Calculations on ScTiTaO$_6$ [P$\bar{3}$1c, trigonal] with DFT (PBEsol) yield an elastic Debye temperature of 575.9 K.
With PET-OMat-S (machine-learned potential), we obtain for CrFe$_2$Ru [I$\bar{4}$m2, tetragonal] an elastic Debye temperature of 410.0 K.
Calculations on LiBi$_2$NbO$_6$ [P2$_1$/c, monoclinic] with DFT (PBEsol) yield an elastic Debye temperature of 340.3 K.
With DFT (r2SCAN), we obtain for TiNi$_7$ [P$\bar{6}$m2, hexagonal] (fixed VNi$_7$ cell) (remark: doubtful) an elastic Debye temperature of 459.1 K.
With DFT (PBEsol), we obtain for PbTaNO$_2$ [P4/mmm, tetragonal] an elastic Debye temperature of 451.9 K.
With MACE-MPA-0 (machine-learned potential), we obtain for CrTaN$_2$ [Cm, monoclinic] an elastic Debye temperature of 562.9 K.
Calculations on BaHSeI [P6$_3$mc, hexagonal] with DFT (r2SCAN) yield an elastic Debye temperature of 119.6 K.
With BEEF-vdW, we obtain for kotulskite (PdTe) [P63/mmc] an elastic Debye temperature of 171.6 K. As measured, it has a Debye temperature of 213 K (NiAs-type hexagonal, single crystal, calorimetric, low-temperature specific heat).
Calculations on Mo$_2$IrAg$_2$Pt$_3$ [Pmm2, orthorhombic] (fixed Mo$_2$IrCo$_2$Pt$_3$ cell) with DFT (PBEsol) yield an elastic Debye temperature of 363.1 K.
With DFT (r2SCAN), we obtain for inverse Heusler Mn$_2$CoSi (remark: doubtful) an elastic Debye temperature of 589.3 K.
With DFT (PBEsol), we obtain for TaCoGa2 [Cmcm] an elastic Debye temperature of 341.3 K.
Calculations on MnIrCoSn [F-43m] with DFT (PBEsol) yield an elastic Debye temperature of 323.0 K.